DFT results

Compound	Space group	Case	Method	Remark	Result	measured
Li2RuIn	F-43m, cubic	-	PBEsol	-	C44 53.81 GPa; direction-averaged ω_p 4.666 eV; directionally averaged resistivity–mean free path product 11.68 10⁻¹⁶ Ω m²; ν (Hill average) 0.343	-
CoNi3	R-3m, rhombohedral	biaxial ε_∥ = +1.6%, (0001) plane	r2SCAN+rVV10	-	total magnetic moment per atom 1.00 μB/atom	unstrained Co0.25Ni0.75 (alloy, Fm-3m): saturation moment per atom 0.89 μB
La4O4TeS	Cmmm	+1.6% biaxial strain in the (100) plane	r2SCAN	-	strain energy 4.806 meV per atom; ⟨σ_∥⟩ (tension positive) 2.212 GPa	-
VSi	Pnma, orthorhombic	-	PBEsol	-	volume 12.8 A^3/atom	-
MnFeSi8	Cmmm, orthorhombic	-	LDA	-	D(E) averaged from about 0.4 eV below to about 0.4 eV above E_F 0.485 states/eV per atom; spin polarisation near the Fermi level -3.16 %; maximum local spin moment 0.209 Bohr magnetons	-
KInO2	R-3m	-	PBEsol+D4	-	volume 14.2 A^3/atom	-
Na3Sr3AsSb2	P-62m, hexagonal	-	r2SCAN	-	heat of formation -1.04 eV/atom	-
Sn2OFBr	Cmme	-	r2SCAN+D3(BJ)-ATM	-	m_h* (harmonic average over directions) 1.419 m0	-
Ba3SrH6Br2	Cm, monoclinic	-	r2SCAN	-	heat of formation -1.18 eV/atom	-
HfPtPdCu	I-4m2, tetragonal	biaxial ε_∥ = +1.6%, (001) plane	PBEsol	-	lowest ω_opt(Γ) (< 0 if imaginary) 124.3 1/cm	-
Cu8Al	I4/mmm, tetragonal	-	r2SCAN	-	lattice parameter a 7.642 Å; cell length c 3.613 Å; ρ 8.426 g cm⁻³; mean NN distance 2.534 Å	-
CrTaAs2	P-3m1, trigonal	-	PBEsol	-	B_0 137 GPa	-
BaSe2S	P-421m, tetragonal	-	PBEsol	-	calculated band gap 0.91 eV	-
SiO2	I41/amd	-	LDA	-	volume 8.6 A^3/atom	SiO2 (P3121): volume 12.62 Å³/atom (diffraction)
NiPtAl2	P4/mmm, tetragonal	under uniaxial strain of +0.8% in the [001] direction	GAM	without LO-TO splitting	top zone-centre optical mode 351 1/cm	-
Ga4SnSb2S	I-42m, tetragonal	fixed Ga4SnSb2Se cell	HSE06	-	calculated band gap 0.45 eV	-
NbRu3	Pmm2, orthorhombic	fixed MoRu3 cell	TPSS	-	calculated band gap 0.00 eV	unstrained NbRu3 (phase not stated): band gap 0 eV (a metal, no gap)
LuScCu2O2Te2	P4mm, tetragonal	-	SevenNet-l3i5 (machine-learned potential)	-	lowest ω_opt(Γ) (< 0 if imaginary) 26.12 1/cm	-
CaPt2Zn3	P6/mmm	-	PET-MAD-S 1.6 (machine-learned potential)	-	B_0 106 GPa	-
RbCdInI6	P312, trigonal	-	PBEsol	-	calculated lowest direct bandgap 1.808 eV	-
V9Ti2Re	Cmmm	+1% biaxial strain in the (010) plane	r2SCAN	-	D(E) averaged from about 0.4 eV below to about 0.4 eV above E_F 1.425 states/eV per atom; strain energy 1.971 meV per atom; ⟨σ_∥⟩ (tension positive) 1.914 GPa	-
ZrV2C2	Immm, orthorhombic	fixed TiV2C2 cell	HSE06	-	D(E) averaged from about 0.2 eV below to about 0.2 eV above E_F 0.276 states/eV per atom	-
orthorhombic AgCNS	-	biaxial ε_∥ = -1%, (001) plane	HSE06	-	calculated band gap 3.52 eV	AgCNS (C2/c): band gap 3.4 eV (powder, nanostructure, diffuse reflectance)
Sn2TaSe4Te2	C2/m	+1% biaxial strain in the (001) plane	r2SCAN+D3(BJ)	-	volume 28.0 A^3/atom	-